Computed values

Q: What does HSE give for SnGeSc4S8 (space group R3m, rhombohedral) (keeping the SnGeSc4Se8 lattice)?
A: The electron effective mass is 0.95 mₑ.

Task: estimate the r²SCAN result for Ta2Sr2O7 (space group Cmc21, orthorhombic) (uniaxial [010] strain of +0.75%).
Answer: strain energy per atom 0.284 meV per atom and stress along the uniaxial loading direction (positive for tension) 1.147 GPa

Task: estimate the HSE result for ordered Ge0.8Si0.2C (space group R3m, rhombohedral).
Answer: density of states within about 0.2 eV of the Fermi energy 0.129 states/eV per atom

Task: estimate the GGA-PBEsol result for CeCO (space group C2/m).
Answer: volume 14.3 Å^3/atom

Q: What does r²SCAN give for Ga5In2As5Sb2 (space group R3m, rhombohedral)?
A: The formation energy from the elements is -0.34 eV per atom.

Q: What does DFT-LDA give for InAlSi2Te6 (space group P312, trigonal)?
A: The formation energy from the elements is -0.22 eV per atom.

Task: estimate the MACE-MPA-0 (machine-learned potential) result for Mo2SnHfO10 (space group P-1, triclinic).
Answer: volume 17.8 Å^3/atom

Q: What does GGA-PBEsol give for L10 FeNi (space group P4/mmm, tetragonal) (uniaxial [110] strain of +1.5%)?
A: The mean strain normal to the load axis is -0.544 %.

Q: What does r²SCAN+D3(BJ) give for Sn3Ta2S10 (space group P-3m1, trigonal)?
A: The formation energy from the elements is -0.81 eV per atom.

Q: What does HSE give for GaFeRbF6 (space group P312, trigonal) (+3.6% shear deformation between [0001] and [1-100]) (remark: doubtful: the cells may differ in a second way, such as a distortion that only some of them made, so their differences needn't come from the stated change)?
A: The computed energy gap is 3.56 eV.

Task: estimate the HSE06@PBE result for CdZn2Se3 (space group Cmc21, orthorhombic).
Answer: computed direct gap Eg,dir 1.964 eV

Task: estimate the GAM result for SC16 GaAs (biaxial ε∥ = +1.6%, (001) plane).
Answer: strain energy per atom 3.284 meV per atom and mean in-plane normal stress in the tension-positive convention 1.631 GPa

Task: estimate the r²SCAN result for Fe5Mn2Ti (space group I4/mmm, tetragonal) (biaxial ε∥ = -1.5%, (001) plane) (remark: doubtful).
Answer: magnetization M 2.33 Bohr magnetons per atom

Task: estimate the r²SCAN result for Al3NiLu3Ge2 (space group P-62m, hexagonal) (keeping the Y3NiAl3Ge2 lattice).
Answer: density of states within about 0.2 eV of the Fermi energy 0.436 states/eV per atom

Q: What does HISS give for urea (CH4N2O) (at p = 4 GPa)?
A: The computed direct gap Eg,dir is 7.712 eV and the directional harmonic mean hole mass ⟨1/mh*⟩⁻¹ is 4.098 mₑ.
Experimentally, CH4N2O (P-421m) at ambient pressure has an optical gap of 6.18 eV (optical data).

Task: estimate the r²SCAN result for Pd2NpGe2 (space group I4/mmm, tetragonal).
Answer: magnetization M 0.82 Bohr magnetons per atom

Q: What does DFT-LDA give for Nb2Na2Se3Te (space group P3m1, trigonal)?
A: The electron effective mass is 0.53 mₑ.

Q: What does rSCAN give for Al2VTi3N2 (space group P-6m2, hexagonal)?
A: The density of states within about 0.4 eV of the Fermi energy is 0.489 states/eV per atom.

Q: What does r²SCAN give for BiZn3Rh4 (space group I4/mmm, tetragonal)?
A: The mass per unit volume is 11.60 g/cm3, the mean nearest-neighbour distance is 2.619 Å, the length of lattice vector a is 4.378 Å, the c-axis lattice parameter is 12.20 Å and the average nearest-neighbor distance at the 8-coordinate Bi site is 2.697 Å.

Task: estimate the TM result for β-Pu2O3 (remark: doubtful).
Answer: density of states within about 0.2 eV of the Fermi energy 1.361 states/eV per atom and spin polarization near the Fermi level 100 %

Q: What does GGA-PBEsol give for Zr3TiSb2As2 (space group P3m1) (P3m1 order with 20% unlike pairs)?
A: The volume is 20.9 Å^3/atom.

Q: What does r²SCAN give for CoRb2F4 (space group I4/mmm, tetragonal) (uniaxial [110] strain of +1%) (remark: doubtful)?
A: The strain energy per atom is 0.320 meV per atom.

Task: estimate the HSE12s result for A15 PtNb3 (biaxial ε∥ = -3%, (110) plane).
Answer: computed energy gap 0.00 eV
Experiment gives unstrained PtNb3 (A15, Pm-3n) a band gap of 0 eV (a metal, no gap).

Task: estimate the GFN1-xTB (tight binding) result for SnBi4Se4 (space group C2/m, monoclinic).
Answer: bulk modulus B 22 GPa